Calculated properties

Compound  Symmetry  System  Theory  Remark  Result  lab value
monoclinic Ga8Te2Se3S3  Cm, monoclinic  -  PET-OMat-S+D3(BJ) (machine-learned potential)  -  bulk modulus 29 GPa  -
rhombohedral InNaO2  R-3m, rhombohedral  uniaxial strain ε = +2% along [11-20]  PBE0@PBE  -  calculated band gap 4.11 eV  InNaO2 (R-3m): optical gap 3.85 eV (from a Tauc plot, at an unstated temperature, by diffuse reflectance, on a powder)
trigonal ZnMgO2  P3m1, trigonal  -3.6% equibiaxial strain in (0001)  PBEsol  -  hole mass (harmonic mean over directions) 0.810 m_e; energy relative to the unstrained cell 25.73 meV/atom; mean in-plane stress, positive in tension -9.663 GPa  -
trigonal In2PAs  P3m1, trigonal  -  SevenNet-l3i5 (machine-learned potential)  -  volume 28.0 Å³ per atom  -
Ge3SnO4  -  sheet  HSE06  doubtful  ionization potential 6.06 eV  -
cubic Li6NBr3  Fm-3m, cubic  at 12 GPa  PBE  -  volume 14.0 Å³ per atom  Li6NBr3 (Fm-3m) at ambient pressure: volume 17.59 Å³/atom (diffraction)
dhcp Pd  P63/mmc, hexagonal  -  PET-OMat-S (machine-learned potential)  -  volume 15.4 Å³ per atom  Pd (Fm-3m): volume 14.71 Å³/atom (diffraction)
trigonal MoHfS3Te  P3m1, trigonal  +1% equibiaxial strain in (0001)  rev-vdW-DF2  -  volume 21.7 Å³ per atom  -